First-principles data

formula & symmetry & case & functional & remark & result & measured \\
\hline
ZrHf₂CP & R3m & - & DFT-r2SCAN & - & DOS within ~0.2 eV of E_F 0.741 states/eV per atom & - \\
GaSe (gallium monoselenide) & - & 2D sheet, +3% in-plane uniaxial strain perpendicular to the shortest lattice vector & PBE+SOC & - & electron affinity 4.2 eV & - \\
GaScN₂ & P3m1 & - & DFT-HSE06 & - & calculated smallest direct gap 3.303 eV & - \\
Hf₅S₂Se₈ & P3̄m1 & biaxially strained by -1.5% in the (0001) plane & PBE+D3(BJ) & - & strain perpendicular to the (0001) plane 0.553 % & - \\
TaSbO5 & Pm & at 12 GPa & DFT (LDA) & - & lattice constant a 3.684 Å; unit-cell parameter b 3.636 Å; theoretical density 7.750 g/cm^3 & - \\
Cd (elemental cadmium) & R3̄m & - & r2SCAN+D3(BJ) & - & volume per atom 21 Å³ per atom & Cd (P63/mmc): volume 21.59 Å³/atom (diffraction) \\
TiAlO3 & R3c & +2% uniaxial strain along [1-100] & DFT-PBEsol & - & mean ε_trans -0.675 % & - \\
W₄SeS₇ & R3m & (0001) biaxial strain, ε_∥ = +1%, ε_⊥ = 0 & vdW-DF-C09 & - & calculated bandgap energy 0.9 eV & - \\
tetragonal tungstic oxide & P4/nmm & [001]–[110] shear strain: +3% & DFT-PBE & doubtful & shortest W–neighbor distance in the first coordination shell 1.769 Å & - \\
trigonal tellurium & P3₂21 & - & PBE+D3(BJ) & doubtful: the gap is so narrow that the bands may be crossed or inverted & calculated smallest direct gap 0.049 eV & band gap 0.34 eV (298 K) \\
CaZnO2 & P3m1 & - & GLLB-SC & - & calculated bandgap energy 4.3 eV & - \\
Sn₅CdSe₆ & Cmm2 & - & DFT (LDA) & - & volume per atom 26 Å³ per atom & - \\
InCu₂LuO₄ & P3̄m1 & - & MACE-MPA-0 (machine-learned potential) & - & modulus of rigidity (Hill average) 35.44 GPa; Young's modulus (Voigt–Reuss–Hill average) 96.59 GPa; C11 166.4 GPa; C12 67.37 GPa; C13 88.77 GPa; C33 271.1 GPa & - \\
Bi4S3Te3 & - & sheet, +1% uniaxial strain in its plane, at right angles to a shortest lattice vector & DFT (LDA) & - & effective mass of electrons 0.11 m_e & - \\
CdNi₅O₈ & P1 & - & DFT-r2SCAN & - & maximum atom-resolved spin moment 1.670 Bohr magnetons & - \\
SrAl6HfO12 & C2 & - & DFT-PBE & - & calculated bandgap energy 3.4 eV & - \\
Sn₃ZnO₄ & P4mm & - & PBE+D3(BJ) & - & harmonic mean of the directional hole effective masses 0.941 m_e & - \\
CdNa & Pmmn & [100] axis strained by +2.4%, remaining dimensions unchanged & DFT-PBEsol & - & calculated bandgap energy 0.0 eV & - \\
wurtzite gallium mononitride & P6₃mc & - & GFN1-xTB (tight binding) & - & volume per atom 13 Å³ per atom & volume 11.52 Å³/atom (diffraction) \\
GeC₃O₈ & C2 & - & DFT-PBEsol & doubtful & calculated bandgap energy 4.2 eV & - \\
rock-salt ZrN & Fm-3m & - & CHGNet 0.3.0 (machine-learned potential) & - & volume per atom 12 Å³ per atom & volume 11.99 Å³/atom (diffraction) \\
Hg6S5Se & P-4m2 & on the lattice of Cd6S5Se & DFT-PBEsol & - & bulk modulus 67 GPa & - \\
WMoS2Se2 & Pm & -4.5% biaxial strain in the (001) plane & GW (G0W0@PBE) & doubtful & calculated bandgap energy 1.3 eV & WMoS2Se2 (alloy, P63/mmc): optical gap 1.74 eV (nanostructure, UV-Vis absorbance) \\
TaVO5 & P21/m & +1% biaxial strain in the (100) plane & DFT-PBE & - & lattice constant a 3.939 Å; unit-cell parameter b 3.783 Å; cell parameter along the c axis 12.62 Å; theoretical density 5.508 g/cm^3; mean distance to the closest neighbouring atom 1.816 Å; shortest V–neighbor distance in the first coordination shell 1.606 Å & - \\
Zn₉Mn₃Tb₂ & Cmcm & - & DFT-PBE & - & ΔH_f -0.1 eV/atom & - \\
CSi7 & Pmm2 & - & DFT-PBE & - & minimum optical phonon frequency ω_min at the Γ point (imaginary modes negative) 125.9 1/cm & - \\
NbTaC₂ & P6̄m2 & - & vdW-DF-C09 & - & ΔH_f -0.5 eV/atom & - \\
galena (lead sulphide) & Fm3̄m & biaxially strained by +1.5% in the (001) plane & optB86b-vdW & - & minimum optical phonon frequency ω_min at the Γ point (imaginary modes negative) 35.66 1/cm & - \\
Al₈Fe₄Th & I4/mmm & +1.5% axial strain in the [110] direction & MACE-MPA-0 (machine-learned potential) & - & elastic strain energy 1.659 meV per atom; longitudinal stress in uniaxial tension (+) or compression (−) 2.358 GPa & - \\
Sn₃SSeTe & P3m1 & - & rSCAN & - & calculated bandgap energy 0.3 eV & - \\
Cs3Bi7Se12 & Cm & +1% uniaxial strain along [100] & DFT-PBE & - & calculated bandgap energy 0.6 eV & - \\
KPb2Br5 & I4/mcm & - & DFT-PBEsol & - & harmonic mean of the directional hole effective masses 1.118 m_e; modulus of rigidity (Hill average) 10.60 GPa; Young's modulus (Voigt–Reuss–Hill average) 26.78 GPa; C11 39.66 GPa; C12 18.98 GPa & - \\